Simulation summary

According to PET-MAD-S 1.6 (machine-learned potential), rhombohedral Mg₂Cd₂HgS₅ (R3m, rhombohedral) has a volume of 24.5 Å³ per atom. According to SevenNet-l3i5 (machine-learned potential), tetragonal TiNiCu (I4mm, tetragonal) has a volume of 12.9 Å³ per atom. According to DFT (LDA), Janus SnSSe has a volume of 23.2 Å³ per atom. According to PET-OMat-S (machine-learned potential), rhombohedral PbGe₄C₅ (R3m, rhombohedral) has a volume of 13.4 Å³ per atom. According to DFT-PBEsol, wurtzite MgTe has a volume of 33.4 Å³ per atom. When it is measured, the volume is 33.00 Å³/atom (diffraction). At the SevenNet-0+D3(BJ) (machine-learned potential) level, Ga3AlAs2Sb2 (P3m1) shows a volume of 25.5 Å³ per atom. According to DFT-PBE, tetragonal Ag₂IBr (P4/nmm, tetragonal) has a volume of 27.2 Å³ per atom. At the DFT-r2SCAN level, orthorhombic Th₂Al₅Pt (Amm2, orthorhombic) shows a volume of 20.9 Å³ per atom. At the MACE-MPA-0 (machine-learned potential) level, GdTl3 (Pm-3m) shows a volume of 27.6 Å³ per atom. In experiments on it, the volume is 25.79 Å³/atom (diffraction). At the PET-OMAD-S (machine-learned potential) level, Al4AsP3 (Pm) shows a volume of 21.7 Å³ per atom. According to DFT-r2SCAN, InGaAlAs3 (Pm) has a volume of 24.6 Å³ per atom. At the r2SCAN+D3(BJ) level, monoclinic Na₂Be₂O₃ (P2₁/c, monoclinic) shows a volume of 8.8 Å³ per atom. At the DFT-PBEsol level, rhombohedral In₃AlO₆ (R3, rhombohedral) shows a volume of 11.5 Å³ per atom. At the DFT-r2SCAN level, tetragonal Nb₈FeCoSi₂ (P422, tetragonal) shows a volume of 15.9 Å³ per atom. At the DFT-r2SCAN level, orthorhombic BaSi (Cmcm, orthorhombic) shows a volume of 31.6 Å³ per atom. In experiments on it, the volume is 30.97 Å³/atom (diffraction). According to MACE-MPA-0+D3(BJ) (machine-learned potential), trigonal Cu₂InAlO₄ (P-3m1, trigonal) has a volume of 11.9 Å³ per atom. At the DFT-PBEsol level, InBi (F-43m) shows a volume of 37.6 Å³ per atom. In experiments on InBi (P4/nmm), the volume is 29.88 Å³/atom (diffraction). At the DFT-PBEsol level, SiGeO4 (P63) shows a volume of 16.0 Å³ per atom. At the PET-OMAD-S (machine-learned potential) level, triclinic HfZrTi₂O₈ (P1, triclinic) shows a volume of 10.5 Å³ per atom. According to PBE+D3(BJ), rhombohedral Pb₃Si₂GeCl₁₈ (R32, rhombohedral) has a volume of 29.8 Å³ per atom. According to DFT-PBE, triclinic SnGeSi₂O₈ (P1, triclinic) has a volume of 17.3 Å³ per atom. At the PET-OMat-S (machine-learned potential) level, ZrNb2Ga9 (C2/m) shows a volume of 16.6 Å³ per atom. At the DFT (LDA) level, monoclinic In₅Ga₃Te₈ (C2, monoclinic) shows a volume of 28.3 Å³ per atom. According to DFT-r2SCAN, SnGe2N4 (P21/m) has a volume of 13.7 Å³ per atom. At the DFT-PBEsol level, AgInTe2 (I-42d) shows a volume of 33.0 Å³ per atom. When AgInTe2 (I-42d) is measured, the volume is 33.02 Å³/atom (diffraction). According to PET-MAD-S 1.6+D3(BJ) (machine-learned potential), tetragonal Cu₂GaBSe₄ (I-4, tetragonal) has a volume of 19.0 Å³ per atom. According to DFT-PBEsol, hexagonal HfZrFe₄ (P-6m2, hexagonal) has a volume of 13.7 Å³ per atom. According to DFT-PBEsol, orthorhombic LaSe (Immm, orthorhombic) has a volume of 27.3 Å³ per atom. Measurements on LaSe (Fm-3m) find a volume of 27.82 Å³/atom (diffraction). According to PET-OMAD-S (machine-learned potential), monoclinic CdZn₂SSe₂ (Cm, monoclinic) has a volume of 23.0 Å³ per atom. According to PET-OMat-S (machine-learned potential), monoclinic Hg₂SSe (Cm, monoclinic) has a volume of 28.9 Å³ per atom. According to PET-MAD-S 1.6 (machine-learned potential), tetragonal AgAu₁₁In₂Sn₂ (I4/mmm, tetragonal) has a volume of 18.9 Å³ per atom. At the PET-OMat-S (machine-learned potential) level, rhombohedral Mg₅S₃Se₂ (R3m, rhombohedral) shows a volume of 24.6 Å³ per atom.